Calculated properties

MnPBr (Pca2₁, No. 29), collinear AFM, moments changing sign from one (001) plane to the next by DFT-PBE => ρ 5.184 g/cm3, mean nearest-neighbour (NN) spacing 2.388 Å
L12 Pt3Mn (Pm-3m) by DFT-PBE => K_0 217 GPa
Mo2SeTe3 (P-6m2), +1% biaxial strain in the (0001) plane, other dimensions held by PBE0@PBE => calculated direct band gap 1.569 eV
ZrSSe, two-dimensional (2D) nanosheet, -1.6% in-plane biaxial strain by WC+SOC (remark: doubtful: the gap is so narrow that the bands may be inverted) => hole effective mass m_h* harmonically averaged over directions 0.170 m_e
GeSiO₄ (P6̄m2, No. 187) by DFT-r2SCAN => volume 18.8 Å³/atom
lanthanum iridium germanide (LaIrGe) (I4₁md, No. 109), at the lattice parameters of LaAlGe by r2SCAN+SOC => D(E) averaged from about 0.2 eV below to about 0.2 eV above E_F 0.555 states/eV per atom
W₂Se₃Te (P3̄m1, No. 164) by PBE+D3(BJ) => lowest optical-branch frequency at the BZ center (negative for an imaginary mode) 17.13 cm-1
Co3Ru2Si10 (I4/mmm) by SCAN (remark: doubtful: it includes the strain energy of another functional's geometry) => heat of formation -0.36 eV/atom
CuZnO2 (C2/m) by DFT-r2SCAN => calculated bandgap 0.00 eV
hexagonal tantalum diboride, biaxially strained by +0.75% in the (0001) plane by DFT (LDA) => volume 8.9 Å³/atom [measured: unstrained TaB2 (P6/mmm): volume = 8.98 Å³/atom (diffraction)]
PtCu (P3m1), +0.75% biaxial strain in the (0001) plane by MEAM (force field) => elastic strain energy 1.373 meV/atom, mean biaxial stress (tension positive) 2.127 GPa
GePb₇C₇Sn (P3m1, No. 156) by MACE-MPA-0 (machine-learned potential) => C44 5.12 GPa, ν (Hill average) 0.392